DFT results

compound	symmetry	case	observed	theory	remark	result
orthorhombic W₂VSi₆	C222, No. 21	neutral vanadium vacancy defect, 36-atom supercell, referenced to the pure elements	-	r2SCAN+SOC	-	defect formation energy 3.1 eV
monoclinic Ga₃Ni₂Ca₂	C2/m, No. 12	(001) surface, 12.3 Å thick film	-	SevenNet-0 (machine-learned potential)	-	surface energy 0.9 J/m²
monoclinic Pb₄MgSe₅	C2/m, No. 12	lithium on the lead site (site 1 of 2), substituted fraction x = 1/12	-	r²SCAN	doubtful	substitution energy -0.5 eV
monoclinic Al₂NP	Cm, No. 8	(010) surface, 8.7 Å thick film	-	PBEsol	-	electron affinity 4.2 eV
Cs2NaCrF6	Fm-3m	-	Cs2NaCrF6 (R-3m): volume = 17.06 Å³/atom (diffraction)	PET-OMat-S (machine-learned potential)	-	volume 17 Å³ per atom
tetragonal RuNb₂Ta₂	I4/mmm, No. 139	scandium on the tantalum site, substituted fraction x = 1/10	-	r2SCAN+SOC	doubtful: it includes the strain energy of another functional's geometry	substitution energy 0.1 eV
tetragonal TiPbO₃	P4mm, No. 99	hydrogen on the oxygen site (1-fold site), substituted fraction x = 1/18	-	OFR2	doubtful: it includes the strain energy of another functional's geometry	substitution energy 4.4 eV
orthorhombic Ni₂RhNb	Pmmn, No. 59	-	-	PBEsol	-	lowest optical phonon at the zone centre (negative if imaginary) 136.5 cm⁻¹
tetragonal Y₄SiSe₃	I4/mmm, No. 139	neutral silicon-on-selenium antisite (site 2 of 2), 32 atoms per supercell	-	r2SCAN+SOC	-	density of states within about 0.4 eV of the Fermi level 0.283 states/eV per atom
tetragonal Al₂Co₃Mn	P4/mmm, No. 123	(101) surface, 10.7 Å thick film	-	PBEsol	-	surface energy 3.0 J/m²
monoclinic Al₂Ga₂InSb₅	Cm, No. 8	(010) surface, 8.8 Å thick film	-	r²SCAN	-	ionization potential 4.9 eV
rhombohedral MnSrF₆	R3̄m, No. 166	-	-	PBEsol	-	mean electron mass 4.66 electron masses
orthorhombic VNbO₅	Pnma, No. 62	cadmium on the vanadium site, substituted fraction x = 1/4	-	r²SCAN	-	net spin moment of the cell 3 μB; largest spin moment on one atom 1.061 μB
CuHfSi₂	-	(100)-oriented film, with a thickness of about 7 Å	-	PBEsol	-	lattice constant a 3.655 Å; lattice constant b 8.851 Å; mean distance to the nearest neighbour 2.445 Å; height between the outermost atoms 5.705 Å
TaVCuPtPd12	Immm	-	-	PET-OMAD-S (machine-learned potential)	-	volume 14 Å³ per atom
tetragonal In₂AgAu₉	P4/mmm, No. 123	neutral gold vacancy defect (site 4 of 4), 24-atom supercell, referenced to the pure elements	-	r2SCAN+SOC	doubtful: it includes the strain energy of another functional's geometry	defect formation energy 0.4 eV
Z-phase CrNbN	-	(101) surface, 11.1 Å thick film	-	HSE06	-	work function 4.1 eV
Pb2CdS2Se	P1	(010) surface, 4.2 Å film	-	optB88-vdW	-	electron affinity 3.5 eV
orthorhombic SnPb₄S₄Se	Imm2, No. 44	(010) surface, 8.9 Å thick film	-	PBEsol	-	electron affinity 3.7 eV
α-cristobalite SiO₂	P4₁2₁2, No. 92	(001) surface, 7.0 Å thick film	SiO2 (amorphous): ionisation energy = 9.4 eV	PBEsol	-	ionization potential 8.1 eV
Sc5As4S	I4/m	-	-	PET-OMat-S (machine-learned potential)	-	lowest optical phonon at the zone centre (negative if imaginary) 108.1 cm⁻¹
Au₄YLa	-	(101)-oriented film, approx. thickness 10 Å, Ag instead of the outermost Au	-	r²SCAN	-	work function 4.0 eV
hexagonal AlAg₂Ba	P6₃/mmc, No. 194	(101̄0) surface, 4.0 Å thick film	-	r2SCAN+SOC	doubtful: it includes the strain energy of another functional's geometry	surface energy 0.9 J/m²
hexagonal Zn₁₅Cu	P6̄m2, No. 187	neutral zinc vacancy defect (site 3 of 5), 48 atoms per supercell	-	HISS	-	density of states within about 0.4 eV of the Fermi level 0.139 states/eV per atom